RbAg3S2 (space group C2/m) by PBEsol => lattice constant a 15.76 Å, lattice constant b 4.229 Å, lattice constant c 8.738 Å [experiment: a = 16.13, b = 4.306, c = 8.77 Å (Guinier powder X-ray diffraction, on the paper's own axes)]
In2AlP2As (space group No. 8) by HSE06 => lattice constant a 13.64 Å, lattice constant b 4.108 Å, lattice constant c 5.819 Å
RuCoCu2Al4 (space group No. 99), Al-site Zn (Zn_Al) (next to 6 Al, 4 Co and 4 Cu), 1/16 substitution by r²SCAN => lattice constant a 2.959 Å, lattice constant c 11.57 Å, mean distance from the doped site to its 14 nearest neighbours 2.693 Å, change in volume per atom -0.054 %
TiMo2TaS8 (space group P-6m2) by rVV10 => lattice constant a 3.289 Å, lattice constant c 24.59 Å
Ti2PSb (space group No. 194), Sb-site Cd (Cd_Sb), 12.5% Cd doping by r²SCAN => lattice constant a 3.614 Å, lattice constant c 12.75 Å, mean distance from the doped site to its 6 nearest neighbours 2.916 Å, change in volume per atom 0.065 %
Zr3S3Se2Te (space group P3m1), Sb substituting for Zr (next to 6 S), 1 in 12 by r2SCAN+D3(BJ) => lattice constant a 3.770 Å, lattice constant c 18.30 Å, mean distance from the doped site to its 6 nearest neighbours 2.631 Å, change in volume per atom 0.428 %
Pd5Au2Ag (space group No. 55) by r²SCAN => lattice constant a 5.641 Å, lattice constant b 11.29 Å, lattice constant c 3.973 Å
CaFeO3 (space group Pnma) by r²SCAN => lattice constant a 5.320 Å, lattice constant b 7.479 Å, lattice constant c 5.286 Å [experiment: a = 5.348, b = 7.573, c = 5.348 Å (293 K, synchrotron X-ray diffraction, on the paper's own axes)]
rock salt ScS (space group No. 225), Sc-site Ni (Ni_Sc), 1/16 substitution by r²SCAN => lattice constant a 5.224 Å, mean distance from the doped site to its 6 nearest neighbours 2.433 Å, change in volume per atom 0.371 %
clinopyroxene NaFeGe2O6 by r²SCAN (remark: not the ground state) => lattice constant a 10.06 Å, lattice constant b 8.897 Å, lattice constant c 5.517 Å, density 4.516 g/cm³, mean distance to the nearest neighbour 1.825 Å, β of the conventional cell 107.6 ° [experiment: a = 10.008, b = 8.948, c = 5.523 Å (295 K, on the paper's own axes)]
B11 TiAg, Ag-site W (W_Ag), 1/16 substitution by r²SCAN => lattice constant a 2.905 Å, lattice constant c 8.098 Å, mean distance from the doped site to its 12 nearest neighbours 2.895 Å, change in volume per atom -0.301 %
Ba3Fe2O5Br2 (space group No. 199) by r²SCAN (remark: not the ground state) => lattice constant a 10.12 Å [experiment: a = 10.004 Å (diffraction)]